Simulation summary

LDA predicts that Sc2In2AlN5 [Imm2] has a calculated band gap of 1.3 eV.
PBE gives Ti substituting for W in WGe2 [Immm] (under +0.8% of biaxial strain in the (100) plane, 1 in 9) a lattice constant a of 3.330 Å, a lattice constant b of 3.370 Å, a lattice constant c of 8.357 Å, a mean distance from the doped site to its 10 nearest neighbours of 2.752 Å and a change in volume per atom of 0.120 %.
PBEsol predicts that the (10-10) surface of Cu2InGaO4 [P-3m1] (13.6 Å film) has a surface energy of 0.6 J/m2.
PBEsol gives substitutional Pb in Si-II (1/32 substitution) a lattice constant a of 4.792 Å, a lattice constant c of 2.732 Å, a mean distance from the doped site to its 6 nearest neighbours of 2.853 Å and a change in volume per atom of 3.905 %.
GFN1-xTB (tight binding) gives a neutral Cu vacancy in hcp Cu [P63/mmc] (36-atom cell, from the pure elements) a defect formation energy of 0.2 eV. Measurements on Cu (Fm-3m) find a vacancy formation energy of 1.17 eV (formation entropy assumed 1.5k, dilatometry and X-ray diffraction).
PBEsol gives rutile GeO₂(100) (4.4 Å thick) a mean distance to the nearest neighbour of 1.822 Å, a distance between the film's outermost nuclei of 4.114 Å and a shortest distance between two atoms of 1.820 Å.
PBEsol predicts that ordered CoP₀.₅As₀.₅(010) [Pmn2₁, No. 31] (15.6 Å thick) has a mean distance to the nearest neighbour of 2.235 Å, a distance between the film's outermost nuclei of 14.95 Å and a shortest distance between two atoms of 2.172 Å.
LDA predicts that TiZrPb₂O₄S₂ [I4mm, No. 107] has a lattice constant a of 5.464 Å and a lattice constant c of 11.24 Å.
PBE predicts that zinc-blende AlSb(110) (8.7 Å thick) has an electron affinity of 4.2 eV. As measured, it has an electron affinity of 3.6 eV ((110) face, photoelectric threshold minus the band gap).
AM05 predicts that 3C-SiC has a calculated band gap of 1.2 eV. Experiment gives it a band gap of 2.4 eV (3C, 300 K).
PBEsol predicts that low quartz (SiO₂) has a calculated widest gap near the Fermi level of 5.654 eV and a calculated gap between filled and empty levels of 5.654 eV. As measured, it has a band gap of 9.0 eV (quartz, approximate).
PBE predicts that Al₂GaAs₃(100) [I4̄m2, No. 119] (10.1 Å thick) has an ionization energy of 5.2 eV.
PBE gives ordered Ga₀.₅Al₀.₅N(112̄0) [R3̄m, No. 166] (8.9 Å thick) a calculated band gap of 0.4 eV.
LAK gives SnSSe(110) [Imma, No. 74] (5.3 Å thick) (remark: doubtful: it includes the strain energy of another functional's geometry) a surface energy of 0.3 J/m2.
PBEsol gives a (0001)-cut slab of Cd₃Th (~10 Å thick) a density of states within about 0.2 eV of the Fermi level of 0.691 states/eV per atom.
LDA gives MoWGeSi₃ [Cm, No. 8] a density of states within about 0.4 eV of the Fermi level of 0.157 states/eV per atom.
r²SCAN gives TaVC₂(101̄0) [R3̄m, No. 166] (4.4 Å thick) a calculated band gap of 0.0 eV.
PBEsol gives PdCo₄Fe [Cm, No. 8] a volume of 11 Å³/atom.
LDA gives a neutral Ta-site vacancy in MoTaS₂Se₂ [P3m1, No. 156] (24-atom supercell, elemental reference states) (remark: doubtful: it includes the strain energy of another functional's geometry) a defect formation energy of 4.4 eV.
r²SCAN gives a neutral Hf vacancy in AlB2-type HfB2 [P6/mmm] (24-atom cell) a density of states within about 0.4 eV of the Fermi level of 0.146 states/eV per atom.
HSE06@PBE gives an atomically thin sheet of ordered WSe₀.₂₅S₁.₇₅ [R3m, No. 160] (1 layer thick) a calculated band gap of 2.4 eV.
MACE-MPA-0 (machine-learned potential) gives NiPtSi₂(110) [P4mm, No. 99] (6.9 Å thick) a surface energy of 0.9 J/m2.
r2SCAN+rVV10 predicts that CdZn₂Mg₄O₇ [C2/m, No. 12] has a volume of 10 Å³/atom.
rVV10 gives WS₂ [P6₃/mmc, No. 194] a volume of 19 Å³/atom. In the lab, WS2 (P63/mmc) shows a volume of 17.68 Å³/atom (diffraction).